Calculated properties

BeHgGe$_{2}$As$_{4}$ (I-4) by r²SCAN, harmonic → lowest zone-centre optical mode frequency calculated with r2SCAN (negative if imaginary) 55 cm^-1, frequency of the top phonon branch at Γ at the r2SCAN level, ignoring LO-TO splitting 470 cm^-1, lowest r2SCAN vibrational frequency among modes that double the unit cell (negative for an imaginary mode) 39 cm^-1, largest imaginary phonon frequency (r2SCAN, given as negative, 0 if none) 0 cm^-1, highest lattice vibrational frequency from the r2SCAN meta-GGA 474 cm^-1, phonon DOS centroid (r2SCAN) 199 cm^-1
Rb$_{3}$Mn$_{2}$Br$_{7}$ (I4/mmm) by harmonic phonons (r²SCAN, with PBEsol+U's Born charges) → lowest zone-centre optical mode frequency calculated with r2SCAN (negative if imaginary) 28 cm^-1, frequency of the top phonon branch at Γ at the r2SCAN level, ignoring LO-TO splitting 186 cm^-1, lowest r2SCAN vibrational frequency among modes that double the unit cell (negative for an imaginary mode) 4 cm^-1, largest imaginary phonon frequency (r2SCAN, given as negative, 0 if none) 0 cm^-1, highest lattice vibrational frequency from the r2SCAN meta-GGA 195 cm^-1, phonon DOS centroid (r2SCAN) 85 cm^-1
Y2N (P-3m1) by r²SCAN+rVV10, harmonic → lowest zone-centre optical mode frequency calculated with r2SCAN (negative if imaginary) 132 cm^-1, frequency of the top phonon branch at Γ at the r2SCAN level, ignoring LO-TO splitting 371 cm^-1, lowest r2SCAN vibrational frequency among modes that double the unit cell (negative for an imaginary mode) -15 cm^-1, most negative phonon frequency with r2SCAN+rVV10 (imaginary shown as negative, 0 if no mode is imaginary) -15 cm^-1, highest lattice vibrational frequency from the r2SCAN meta-GGA 398 cm^-1
Ni$_{3}$Si$_{4}$ (R-3m), element: Ni by r²SCAN, harmonic → lowest zone-centre optical mode frequency calculated with r2SCAN (negative if imaginary) 133 cm^-1, frequency of the top phonon branch at Γ at the r2SCAN level, ignoring LO-TO splitting 397 cm^-1, lowest r2SCAN vibrational frequency among modes that double the unit cell (negative for an imaginary mode) 81 cm^-1, largest imaginary phonon frequency (r2SCAN, given as negative, 0 if none) 0 cm^-1, highest lattice vibrational frequency from the r2SCAN meta-GGA 428 cm^-1, phonon DOS centroid (r2SCAN) 259 cm^-1
HgZnSeS (R3m), element: Hg by r²SCAN, harmonic → lowest zone-centre optical mode frequency calculated with r2SCAN (negative if imaginary) 31 cm^-1, frequency of the top phonon branch at Γ at the r2SCAN level, ignoring LO-TO splitting 271 cm^-1, lowest r2SCAN vibrational frequency among modes that double the unit cell (negative for an imaginary mode) -3 cm^-1, highest lattice vibrational frequency from the r2SCAN meta-GGA 291 cm^-1
In2PbTe (I-42d) by r²SCAN+rVV10, harmonic → lowest zone-centre optical mode frequency calculated with r2SCAN (negative if imaginary) 18 cm^-1, frequency of the top phonon branch at Γ at the r2SCAN level, ignoring LO-TO splitting 165 cm^-1, lowest r2SCAN vibrational frequency among modes that double the unit cell (negative for an imaginary mode) 17 cm^-1, largest imaginary phonon frequency (r2SCAN, given as negative, 0 if none) 0 cm^-1, highest lattice vibrational frequency from the r2SCAN meta-GGA 165 cm^-1, phonon DOS centroid (r2SCAN) 94 cm^-1
DyTaO$_{4}$ (P-1) by r²SCAN, harmonic → lowest zone-centre optical mode frequency calculated with r2SCAN (negative if imaginary) 56 cm^-1, frequency of the top phonon branch at Γ at the r2SCAN level, ignoring LO-TO splitting 869 cm^-1, lowest r2SCAN vibrational frequency among modes that double the unit cell (negative for an imaginary mode) 23 cm^-1, largest imaginary phonon frequency (r2SCAN, given as negative, 0 if none) 0 cm^-1, highest lattice vibrational frequency from the r2SCAN meta-GGA 871 cm^-1, phonon DOS centroid (r2SCAN) 352 cm^-1
Ag$_{2}$CdGeTe$_{2}$Se$_{2}$ (C2) by r²SCAN+rVV10, harmonic → lowest zone-centre optical mode frequency calculated with r2SCAN (negative if imaginary) 25 cm^-1, frequency of the top phonon branch at Γ at the r2SCAN level, ignoring LO-TO splitting 260 cm^-1, lowest r2SCAN vibrational frequency among modes that double the unit cell (negative for an imaginary mode) 11 cm^-1, highest lattice vibrational frequency from the r2SCAN meta-GGA 269 cm^-1, phonon DOS centroid (r2SCAN) 117 cm^-1, ratio of upper to lower edge energy of the lowest-energy phonon gap with the r2SCAN meta-GGA (taken as 1 if gapless) 1.22
LiGeBO$_{4}$ (I-4) by r²SCAN, harmonic → lowest zone-centre optical mode frequency calculated with r2SCAN (negative if imaginary) 242 cm^-1, frequency of the top phonon branch at Γ at the r2SCAN level, ignoring LO-TO splitting 924 cm^-1, lowest r2SCAN vibrational frequency among modes that double the unit cell (negative for an imaginary mode) 94 cm^-1, largest imaginary phonon frequency (r2SCAN, given as negative, 0 if none) 0 cm^-1, highest lattice vibrational frequency from the r2SCAN meta-GGA 1095 cm^-1, phonon DOS centroid (r2SCAN) 530 cm^-1
Ba2GaSn3 (P3m1), element: Ga by r²SCAN, harmonic → lowest zone-centre optical mode frequency calculated with r2SCAN (negative if imaginary) 56 cm^-1, frequency of the top phonon branch at Γ at the r2SCAN level, ignoring LO-TO splitting 189 cm^-1, lowest r2SCAN vibrational frequency among modes that double the unit cell (negative for an imaginary mode) 33 cm^-1, largest imaginary phonon frequency (r2SCAN, given as negative, 0 if none) 0 cm^-1, highest lattice vibrational frequency from the r2SCAN meta-GGA 189 cm^-1, phonon DOS centroid (r2SCAN) 96 cm^-1
K2Cd(CO3)2 (R-3m) by r²SCAN, harmonic → lowest zone-centre optical mode frequency calculated with r2SCAN (negative if imaginary) 70 cm^-1, frequency of the top phonon branch at Γ at the r2SCAN level, ignoring LO-TO splitting 1414 cm^-1, lowest r2SCAN vibrational frequency among modes that double the unit cell (negative for an imaginary mode) 45 cm^-1, largest imaginary phonon frequency (r2SCAN, given as negative, 0 if none) 0 cm^-1, highest lattice vibrational frequency from the r2SCAN meta-GGA 1548 cm^-1, phonon DOS centroid (r2SCAN) 475 cm^-1
ordered CdTe$_{0.25}$S$_{0.75}$ (I-42m) by r²SCAN+rVV10, harmonic → lowest zone-centre optical mode frequency calculated with r2SCAN (negative if imaginary) 44 cm^-1, frequency of the top phonon branch at Γ at the r2SCAN level, ignoring LO-TO splitting 282 cm^-1, lowest r2SCAN vibrational frequency among modes that double the unit cell (negative for an imaginary mode) 33 cm^-1, largest imaginary phonon frequency (r2SCAN, given as negative, 0 if none) 0 cm^-1, highest lattice vibrational frequency from the r2SCAN meta-GGA 293 cm^-1, phonon DOS centroid (r2SCAN) 155 cm^-1
Y$_{2}$InS (P6$_{3}$/mmc) by r²SCAN, harmonic → lowest zone-centre optical mode frequency calculated with r2SCAN (negative if imaginary) 60 cm^-1, frequency of the top phonon branch at Γ at the r2SCAN level, ignoring LO-TO splitting 301 cm^-1, lowest r2SCAN vibrational frequency among modes that double the unit cell (negative for an imaginary mode) -25 cm^-1, largest imaginary phonon frequency (r2SCAN, given as negative, 0 if none) -25 cm^-1, highest lattice vibrational frequency from the r2SCAN meta-GGA 311 cm^-1
GdScS$_{3}$ (Pnma) by harmonic phonons (r²SCAN, with PBEsol's Born charges) → lowest zone-centre optical mode frequency calculated with r2SCAN (negative if imaginary) 33 cm^-1, frequency of the top phonon branch at Γ at the r2SCAN level, ignoring LO-TO splitting 358 cm^-1, lowest r2SCAN vibrational frequency among modes that double the unit cell (negative for an imaginary mode) 37 cm^-1, largest imaginary phonon frequency (r2SCAN, given as negative, 0 if none) 0 cm^-1, highest lattice vibrational frequency from the r2SCAN meta-GGA 381 cm^-1, phonon DOS centroid (r2SCAN) 201 cm^-1
L12 Ni$_{3}$Ge by r²SCAN, harmonic → lowest zone-centre optical mode frequency calculated with r2SCAN (negative if imaginary) 170 cm^-1, frequency of the top phonon branch at Γ at the r2SCAN level, ignoring LO-TO splitting 297 cm^-1, lowest r2SCAN vibrational frequency among modes that double the unit cell (negative for an imaginary mode) 92 cm^-1, largest imaginary phonon frequency (r2SCAN, given as negative, 0 if none) 0 cm^-1, highest lattice vibrational frequency from the r2SCAN meta-GGA 311 cm^-1, phonon DOS centroid (r2SCAN) 194 cm^-1
Sm$_{3}$CdN (Pm-3m) by r²SCAN, harmonic → lowest zone-centre optical mode frequency calculated with r2SCAN (negative if imaginary) 72 cm^-1, frequency of the top phonon branch at Γ at the r2SCAN level, ignoring LO-TO splitting 339 cm^-1, lowest r2SCAN vibrational frequency among modes that double the unit cell (negative for an imaginary mode) -42 cm^-1, largest imaginary phonon frequency (r2SCAN, given as negative, 0 if none) -42 cm^-1, highest lattice vibrational frequency from the r2SCAN meta-GGA 429 cm^-1, octahedral rotation mode frequency (r2SCAN, negative means imaginary) -42 cm^-1
Ti$_{3}$Al$_{2}$O (P4$_{1}$32) by r²SCAN, harmonic → lowest zone-centre optical mode frequency calculated with r2SCAN (negative if imaginary) 175 cm^-1, frequency of the top phonon branch at Γ at the r2SCAN level, ignoring LO-TO splitting 463 cm^-1, lowest r2SCAN vibrational frequency among modes that double the unit cell (negative for an imaginary mode) 116 cm^-1, largest imaginary phonon frequency (r2SCAN, given as negative, 0 if none) 0 cm^-1, highest lattice vibrational frequency from the r2SCAN meta-GGA 463 cm^-1, phonon DOS centroid (r2SCAN) 296 cm^-1
Sr$_{4}$Ta$_{2}$O$_{9}$ (P-3c1) by r²SCAN, harmonic → lowest zone-centre optical mode frequency calculated with r2SCAN (negative if imaginary) 52 cm^-1, frequency of the top phonon branch at Γ at the r2SCAN level, ignoring LO-TO splitting 758 cm^-1, lowest r2SCAN vibrational frequency among modes that double the unit cell (negative for an imaginary mode) 16 cm^-1, largest imaginary phonon frequency (r2SCAN, given as negative, 0 if none) 0 cm^-1, highest lattice vibrational frequency from the r2SCAN meta-GGA 758 cm^-1, phonon DOS centroid (r2SCAN) 311 cm^-1
Ti$_{2}$V$_{2}$O$_{7}$ (P-1) by harmonic phonons (r²SCAN, with PBEsol+U's Born charges) → lowest zone-centre optical mode frequency calculated with r2SCAN (negative if imaginary) 133 cm^-1, frequency of the top phonon branch at Γ at the r2SCAN level, ignoring LO-TO splitting 741 cm^-1, lowest r2SCAN vibrational frequency among modes that double the unit cell (negative for an imaginary mode) 98 cm^-1, largest imaginary phonon frequency (r2SCAN, given as negative, 0 if none) 0 cm^-1, highest lattice vibrational frequency from the r2SCAN meta-GGA 801 cm^-1, phonon DOS centroid (r2SCAN) 380 cm^-1
K$_{2}$MgGeTe$_{4}$ (I-42m), element: K by r²SCAN+rVV10, harmonic → lowest zone-centre optical mode frequency calculated with r2SCAN (negative if imaginary) 56 cm^-1, frequency of the top phonon branch at Γ at the r2SCAN level, ignoring LO-TO splitting 270 cm^-1, lowest r2SCAN vibrational frequency among modes that double the unit cell (negative for an imaginary mode) 34 cm^-1, largest imaginary phonon frequency (r2SCAN, given as negative, 0 if none) 0 cm^-1, highest lattice vibrational frequency from the r2SCAN meta-GGA 287 cm^-1, phonon DOS centroid (r2SCAN) 121 cm^-1
HgGa4Sb4Te (R3m) by r²SCAN+rVV10, harmonic → lowest zone-centre optical mode frequency calculated with r2SCAN (negative if imaginary) 20 cm^-1, frequency of the top phonon branch at Γ at the r2SCAN level, ignoring LO-TO splitting 225 cm^-1, lowest r2SCAN vibrational frequency among modes that double the unit cell (negative for an imaginary mode) 9 cm^-1, largest imaginary phonon frequency (r2SCAN, given as negative, 0 if none) 0 cm^-1, highest lattice vibrational frequency from the r2SCAN meta-GGA 229 cm^-1, phonon DOS centroid (r2SCAN) 134 cm^-1
Sc2Cu5Ga3 (R-3m) by r²SCAN, harmonic → lowest zone-centre optical mode frequency calculated with r2SCAN (negative if imaginary) 74 cm^-1, frequency of the top phonon branch at Γ at the r2SCAN level, ignoring LO-TO splitting 244 cm^-1, lowest r2SCAN vibrational frequency among modes that double the unit cell (negative for an imaginary mode) 38 cm^-1, largest imaginary phonon frequency (r2SCAN, given as negative, 0 if none) 0 cm^-1, highest lattice vibrational frequency from the r2SCAN meta-GGA 265 cm^-1, phonon DOS centroid (r2SCAN) 159 cm^-1
Ca$_{2}$Pd$_{4}$As$_{3}$ (I-4m2) by r²SCAN, harmonic → lowest zone-centre optical mode frequency calculated with r2SCAN (negative if imaginary) 50 cm^-1, frequency of the top phonon branch at Γ at the r2SCAN level, ignoring LO-TO splitting 277 cm^-1, lowest r2SCAN vibrational frequency among modes that double the unit cell (negative for an imaginary mode) 25 cm^-1, largest imaginary phonon frequency (r2SCAN, given as negative, 0 if none) 0 cm^-1, highest lattice vibrational frequency from the r2SCAN meta-GGA 277 cm^-1, phonon DOS centroid (r2SCAN) 142 cm^-1
tetragonal Sr$_{2}$MgWO$_{6}$ by r²SCAN, harmonic → lowest zone-centre optical mode frequency calculated with r2SCAN (negative if imaginary) 26 cm^-1, frequency of the top phonon branch at Γ at the r2SCAN level, ignoring LO-TO splitting 853 cm^-1, lowest r2SCAN vibrational frequency among modes that double the unit cell (negative for an imaginary mode) 33 cm^-1, largest imaginary phonon frequency (r2SCAN, given as negative, 0 if none) 0 cm^-1, highest lattice vibrational frequency from the r2SCAN meta-GGA 854 cm^-1, phonon DOS centroid (r2SCAN) 335 cm^-1; vs experiment: highest zone-centre phonon 857 cm⁻¹ (powder, Raman)